DFT results

orthorhombic chromium(VI) oxide (Ama2, no. 40) ([001] axis strained uniaxially by -0.75%) was studied in DFT (r2SCAN), where its calculated direct band gap equals 2.168 eV. In the lab, unstrained CrO3 (Ama2) shows an optical gap of 2.0 eV (crystalline). Within DFT (r2SCAN), rock-salt germanium monoselenide (Fm3̄m, no. 225) is found to have a bulk modulus of 62 GPa. As measured, GeSe (Pnma) has a bulk modulus of 37.9 GPa. Within LAK, gamma-silicon nitride is found to have a calculated direct band gap of 4.441 eV. In experiments on it, the band gap is 4.8 eV (cubic spinel, powder, soft X-ray absorption and emission spectroscopy). Within DFT (PBE), SrPbTi2O6 (P4/mmm) (+2.25% biaxial strain in the (001) plane, other dimensions held) is found to have an E_strained − E_unstrained of 13.96 meV/atom and a direction-averaged in-plane stress σip (positive for tension) of 7.947 GPa. Within PBE+U, orthorhombic Ba1 Fe2 O9 V2 (Cmc2₁, no. 36) is found to have an E_form of -2.21 eV atom⁻¹. Al2Ge4O11 (P-1) (+0.5% uniaxial strain along [010]) was studied in r2SCAN+D3(BJ), where its d_max from O to its first coordination shell equals 1.944 angstrom and its mean strain normal to the load axis equals -0.141 %. Within DFT (PBE), TiNiGeSi (Pm) (+1% uniaxial strain along [100]) is found to have a volume of 14.6 Å3/atom. Within PET-MAD-S 1.6 (machine-learned potential), rhombohedral Al1 N2 Y1 (R3̄m, no. 166) is found to have a c44 of 115.3 GPa, a Poisson's ratio (Voigt–Reuss–Hill average) of 0.264, a longitudinal sound velocity vl (polycrystalline) of 7.895 km/s, a vt (polycrystal) of 4.470 km/s and a θD^el of 658.0 K. Within DFT (PBE), tetragonal diindium pentatelluride (I4/m, no. 87) is found to have a directional harmonic mean hole mass ⟨1/mh*⟩⁻¹ of 0.443 m0. A free-standing 2D crystal of tungsten dioxide was studied in PBE0@PBE, where its valence band maximum below the vacuum level equals 7.10 eV. Within EAM (force field), CoCu (P4/nmm) is found to have a c44 of 85.72 GPa, a Poisson's ratio (Voigt–Reuss–Hill average) of 0.316, a longitudinal sound velocity vl (polycrystalline) of 4.897 km/s, a vt (polycrystal) of 2.541 km/s and a θD^el of 374.9 K. 2H-SiC (P63mc) was studied in DFT (PBE), where its static dielectric constant equals 10.6. Experimentally, SiC (phase not stated) has a static permittivity of 9.6 (table mostly at 300 K). rock-salt NbC (Fm-3m) (on the lattice of NbN) was studied in DFT (PBE), where its bulk modulus equals 359 GPa. Experimentally, NbC (Fm-3m) has a bulk modulus of 281 GPa (powder, synchrotron X-ray diffraction in a diamond anvil cell to 38 GPa). Within DFT (r2SCAN), orthorhombic Ca1 O6 Pb1 Ti2 (Pmm2, no. 25) is found to have an E_form of -3.01 eV atom⁻¹. RuCoNiSi6 (P3m1) (-1.5% biaxial strain in the (0001) plane) was studied in DFT (PBE), where its lattice constant a equals 3.781 angstrom, its lattice parameter c equals 9.878 angstrom, its D_calc equals 5.258 g/cm³, its avg. NN distance rNN equals 2.324 angstrom, its shortest Ru nearest-neighbour distance equals 2.403 angstrom and its d_max from Ru to its first coordination shell equals 2.555 angstrom. trigonal ordered Si₀.₂₅Ge₀.₇₅ (P3m1, no. 156) ((0001) in-plane biaxial strain of +0.75%) was studied in Tersoff (force field), where its E_strained − E_unstrained equals 1.462 meV/atom and its direction-averaged in-plane stress σip (positive for tension) equals 1.409 GPa. Within PBE+U, orthorhombic Co1 Mg1 Mn4 O8 (F222, no. 22) is found to have a volume of 11.3 Å3/atom. pyrite-type germania (at 3 GPa) was studied in CHGNet 0.3.0+D3(BJ) (machine-learned potential), where its min. optical phonon freq. at Γ (imag. as negative) equals 161.1 1/cm. Within DFT (PBEsol), wurtzite indium(III) nitride (P6₃mc, no. 186) (+2.25% shear, axes [112̄0] and [0001]) (remark: without LO-TO splitting) is found to have a highest Γ-point phonon frequency of 561 1/cm. In experiments on InN (F-43m), the highest zone-centre phonon is 457 cm⁻¹ (film, Raman scattering). Within DFT (LDA), orthorhombic Co3 Fe1 (Cmmm, no. 65) (remark: doubtful) is found to have a volume of 9.9 Å3/atom. Within DFT (PBEsol), spinel zinc thioaluminate is found to have a calculated direct band gap of 2.401 eV. orthorhombic As1 Br1 Ca1 Hf1 (Pmm2, no. 25) was studied in DFT (PBEsol), where its D(E) averaged from about 0.2 eV below to about 0.2 eV above EF equals 0.632 states/eV per atom and its ⟨vF⟩ equals 5.581 10⁵ m/s. trigonal Hg1 S1 Se1 Zn1 (P3m1, no. 156) ((112̄0) in-plane biaxial strain of -1%) was studied in Stillinger-Weber (force field), where its E_strained − E_unstrained equals 1.578 meV/atom and its direction-averaged in-plane stress σip (positive for tension) equals -1.075 GPa. orthorhombic As3 Ga1 Sb2 (Imm2, no. 44) (cell parameters taken from In₂GaAs₃) was studied in DFT (r2SCAN), where its avg. NN distance rNN equals 2.527 angstrom and its average distance from the Sb site to its 4 nearest neighbors equals 2.754 angstrom.